Calculated properties

CHGNet 0.3.0 (machine-learned potential) predicts that LuO8V2Y (I-4m2) has a Voigt–Reuss–Hill shear modulus of 38.04 GPa, a Hill-averaged Young's modulus of 103.4 GPa, a C11 of 200.9 GPa, a C12 of 66.37 GPa, a C13 of 83.70 GPa and a C33 of 236.8 GPa.
r²SCAN gives ordered Mg0.5Zn0.5O (R3m) (-1.5% biaxial strain in the (0001) plane, other dimensions held) a strain energy of 5.933 meV/atom and an average in-plane stress (σxx + σyy)/2 (tensile > 0) of -5.281 GPa.
HSEsol predicts that ordered Zr0.75Ti0.25O2 (P-43m) (+1.6% biaxial strain in the (001) plane) has a calculated minimum direct band gap of 5.024 eV.
r²SCAN gives ordered Cs1.5Rb0.5Se (P-4m2) a hole effective mass mh* harmonically averaged over directions of 2.145 mₑ.
rev-vdW-DF2 predicts that Sr2Ca4TeSeS4 (C2) has a calculated energy band gap of 2.07 eV.
r²SCAN predicts that Co5Nb (Cmmm) has a density of states N(E) averaged over approximately EF ± 0.4 eV of 0.767 states/eV per atom, an electron spin polarization in an energy window around EF of -48.77 %, a maximum phonon frequency at Γ (simulation cell) of 285.4 cm⁻¹ and a largest atomic spin magnetic moment of 1.761 μB.
SevenNet-l3i5+D3(BJ) (machine-learned potential) predicts that S4Se6Sn4Ti (P3m1) (+0.75% biaxial strain in the (0001) plane) (remark: without LO-TO splitting) has a highest optical phonon frequency at Γ of 313 cm⁻¹.
HSE03 predicts that Ca2PSiSn2 (P4mm) (on the lattice of Ca2Sn2AsP) has a calculated energy band gap of 0.00 eV.
PBEsol predicts that N4TaTiZr2 (Pmm2) has a bulk modulus K of 294 GPa.
BEEF-vdW gives L12 Pt3Ti (Pm-3m) a formation energy from the elements of -0.81 eV per atom.
MACE-MPA-0 (machine-learned potential) predicts that Ag2AuCd5 (Immm) (remark: doubtful: it relaxed to a cell whose proportions differ from the given one's by over 8%) has a polycrystalline shear wave velocity of 1.298 km s⁻¹ and a Debye temperature from elastic wave velocities of 160.9 K.
r²SCAN predicts that La2PtRu3 (R-3m) has a lowest Γ-point phonon frequency excluding acoustic modes (imaginary reported as negative) of 76.05 cm⁻¹.
PET-MAD-S 1.6 (machine-learned potential) predicts that ordered Zn0.5Mg0.5Se0.25Te0.75 (R3m) (-2% uniaxial strain along [11-20]) (remark: without LO-TO splitting) has a highest optical phonon frequency at Γ of 300 cm⁻¹.
r²SCAN predicts that CaCu2SiTe4 (I-42m) (remark: doubtful) has a me* of 0.58 mₑ.
LDA gives Sc3Si5 (P-62m) a volume per atom of 15.9 A^3/atom.
PBEsol predicts that elpasolite Br6Cs2LuNa has a volume per atom of 34.6 A^3/atom.
r²SCAN predicts that Al8Fe3Ru (Immm) has a density of 5.242 g/cc, an average nearest-neighbor distance ⟨dNN⟩ of 2.483 Å, an a-axis length of 4.262 Å, a lattice parameter b of 8.452 Å, a c-axis lattice parameter of 8.521 Å and a mean bond length at the Ru site for 14-fold coordination of 2.721 Å.
rev-vdW-DF2 gives FeMn4Ge3 (P4/mmm) a magnetic moment per atom of 0.89 μB/atom. Measurements on Mn0.8Fe0.2Ge0.6 (alloy, P63/mcm) find a saturation moment per atom of 1.469 μB (saturation moment per metal atom).
vdW-DF2 gives Ca2SF2 (P-3m1) (+3% shear strain between [0001] and [1-100]) a strain energy of 2.336 meV/atom and a tangential stress of 1.360 GPa.
PBEsol predicts that Ga2Al3P3Sb2 (Imm2) has a hole effective mass mh* harmonically averaged over directions of 0.332 mₑ, a Voigt–Reuss–Hill shear modulus of 39.20 GPa, a Hill-averaged Young's modulus of 98.96 GPa, a Voigt-Reuss-Hill Poisson ratio ν_VRH of 0.262 and a HV (empirical estimate) of 5.919 GPa.
r²SCAN gives KLu2NbO6 (C2/m) a mean bond length at the Nb site for 5-fold coordination of 1.933 Å.
r²SCAN gives AlGa3In3P7 (R3m) a formation energy from the elements of -0.46 eV per atom.
HSE06 predicts that Cd4Mg2STe5 (P3m1) has a calculated energy band gap of 1.70 eV.
TM gives La3MgN (P4/mmm) a density of states N(E) averaged over approximately EF ± 0.2 eV of 0.951 states/eV per atom.